Simulation summary

Ir$_{2}$Ni [P-3m1], +2% uniaxial strain along [11-20], other dimensions held
functional: HSE
remark: without LO-TO splitting
highest phonon wavenumber at q = 0 (without LO–TO splitting): 255 cm^-1

Ag$_{2}$HgSnSTe$_{3}$ [Cm], at 6 GPa
functional: GGA-PBEsol
remark: without LO-TO splitting
highest phonon wavenumber at q = 0 (without LO–TO splitting): 339 cm^-1

SrAgLiGe2 [I-4m2]
functional: HSE
remark: without LO-TO splitting
highest phonon wavenumber at q = 0 (without LO–TO splitting): 338 cm^-1

Cs$_{3}$K$_{2}$LiSb$_{2}$ [R-3m]
functional: GGA-PBEsol
remark: without LO-TO splitting
highest phonon wavenumber at q = 0 (without LO–TO splitting): 450 cm^-1

Y$_{2}$PdN$_{2}$ [I4/mmm]
functional: MACE-MPA-0 (machine-learned potential)
remark: without LO-TO splitting
highest phonon wavenumber at q = 0 (without LO–TO splitting): 454 cm^-1

RbNaLiP [R3m]
functional: GGA-PBEsol
remark: without LO-TO splitting
highest phonon wavenumber at q = 0 (without LO–TO splitting): 332 cm^-1

CsNaSe [P-6m2]
functional: HSE
remark: without LO-TO splitting
highest phonon wavenumber at q = 0 (without LO–TO splitting): 202 cm^-1

AuGaSSe [R3m]
functional: r2SCAN+D3(BJ)
remark: without LO-TO splitting
highest phonon wavenumber at q = 0 (without LO–TO splitting): 303 cm^-1

KNbO$_{2}$ [R3m]
functional: PET-OMat-S (machine-learned potential)
remark: without LO-TO splitting
highest phonon wavenumber at q = 0 (without LO–TO splitting): 582 cm^-1

ordered Mg$_{0.2}$Cd$_{0.8}$O [I4/m], -2% biaxial strain in the (100) plane
functional: r²SCAN
remark: without LO-TO splitting
highest phonon wavenumber at q = 0 (without LO–TO splitting): 467 cm^-1

PdIn [P6/mmm]
functional: HSEsol
remark: without LO-TO splitting
highest phonon wavenumber at q = 0 (without LO–TO splitting): 237 cm^-1

Ca2MgSbBi [Cmc21]
functional: r²SCAN
remark: without LO-TO splitting
highest phonon wavenumber at q = 0 (without LO–TO splitting): 258 cm^-1

Sr$_{2}$RhGaN [P4/mmm]
functional: GGA-PBEsol
remark: without LO-TO splitting
highest phonon wavenumber at q = 0 (without LO–TO splitting): 755 cm^-1

AgCuHgPbSe$_{4}$ [I-4]
functional: r²SCAN
remark: without LO-TO splitting
highest phonon wavenumber at q = 0 (without LO–TO splitting): 190 cm^-1

KGaTe$_{2}$ [I-42d]
functional: r²SCAN
remark: without LO-TO splitting
highest phonon wavenumber at q = 0 (without LO–TO splitting): 212 cm^-1

Pb$_{5}$Sb$_{2}$OTe [P4/mmm]
functional: N12
remark: without LO-TO splitting
highest phonon wavenumber at q = 0 (without LO–TO splitting): 158 cm^-1

Cd$_{7}$S$_{4}$Se$_{3}$ [R3m]
functional: r²SCAN
remark: without LO-TO splitting
highest phonon wavenumber at q = 0 (without LO–TO splitting): 291 cm^-1

WMoO6 [R3m], at 2 GPa
functional: HSE
remark: without LO-TO splitting
highest phonon wavenumber at q = 0 (without LO–TO splitting): 1104 cm^-1

Al$_{6}$AsP$_{2}$Sb$_{3}$ [C2/m]
functional: r²SCAN
remark: without LO-TO splitting
highest phonon wavenumber at q = 0 (without LO–TO splitting): 312 cm^-1

CuScAl$_{4}$O$_{8}$ [R3m]
functional: GGA-PBEsol
remark: without LO-TO splitting
highest phonon wavenumber at q = 0 (without LO–TO splitting): 738 cm^-1

LaAu$_{2}$Ag$_{2}$ [I4/mmm]
functional: GGA-PBEsol
remark: without LO-TO splitting
highest phonon wavenumber at q = 0 (without LO–TO splitting): 154 cm^-1

K$_{2}$AcLaTe$_{4}$ [P2/m]
functional: r2SCAN+D3(BJ)
remark: without LO-TO splitting
highest phonon wavenumber at q = 0 (without LO–TO splitting): 142 cm^-1

BaGaAlSe$_{4}$ [P4/nbm], -0.75% biaxial strain in the (001) plane
functional: GGA-PBEsol
remark: without LO-TO splitting
highest phonon wavenumber at q = 0 (without LO–TO splitting): 390 cm^-1

Mn$_{3}$Ga$_{2}$Al [Cmmm], +3% shear strain between [010] and [001]
functional: GGA-PBEsol
remark: without LO-TO splitting
highest phonon wavenumber at q = 0 (without LO–TO splitting): 339 cm^-1

NbAu4 [I4/m], -0.8% uniaxial strain along [001]
functional: GGA-PBEsol
remark: without LO-TO splitting
highest phonon wavenumber at q = 0 (without LO–TO splitting): 166 cm^-1

Bi$_{2}$S$_{3}$ [R-3c], +1.6% uniaxial strain along [0001], other dimensions held
functional: r²SCAN
remark: without LO-TO splitting
highest phonon wavenumber at q = 0 (without LO–TO splitting): 282 cm^-1

Hg$_{2}$Cd$_{4}$SeTe$_{5}$ [P3m1]
functional: Stillinger-Weber (force field)
remark: without LO-TO splitting
highest phonon wavenumber at q = 0 (without LO–TO splitting): 218 cm^-1

2H-SiC, +2.4% biaxial strain in the (11-20) plane, other dimensions held
functional: r²SCAN
remark: without LO-TO splitting
highest phonon wavenumber at q = 0 (without LO–TO splitting): 795 cm^-1
observed: unstrained SiC (3-layer polytype, F-43m): highest zone-centre phonon = 795 cm⁻¹ (Raman)

MgSe [P42/mnm], +0.8% biaxial strain in the (100) plane
functional: GGA-PBEsol
remark: without LO-TO splitting
highest phonon wavenumber at q = 0 (without LO–TO splitting): 307 cm^-1

RbCl$_{2}$ [I4/mmm]
functional: WC
remark: without LO-TO splitting
highest phonon wavenumber at q = 0 (without LO–TO splitting): 361 cm^-1

Nb$_{2}$AlC [R-3m], +3% biaxial strain in the (0001) plane
functional: r²SCAN
remark: without LO-TO splitting
highest phonon wavenumber at q = 0 (without LO–TO splitting): 606 cm^-1

Co$_{2}$NiIn$_{2}$ [R3m]
functional: r²SCAN
remark: without LO-TO splitting
highest phonon wavenumber at q = 0 (without LO–TO splitting): 217 cm^-1